First-principles data

O3-NaRhO2 [R-3m], -3% biaxial strain in the (0001) plane
functional: PBEsol
calculated energy gap: 1.31 eV
experiment: unstrained NaRhO2 (R-3m): band gap 1.8 eV (298 K, UV-vis diffuse reflectance)

tetragonal Al$_{2}$InN$_{2}$As [I-4m2, #119]
functional: PBEsol
elastic constant C$_{33}$: 168.7 GPa
elastic constant C$_{44}$: 73.43 GPa
Poisson's ratio (Hill): 0.323
empirically predicted hardness H$_{V}$: 7.303 GPa
aggregate compressional wave velocity V$_{P}$: 6.202 km s⁻¹
v$_{t}$ (polycrystal): 3.169 km s⁻¹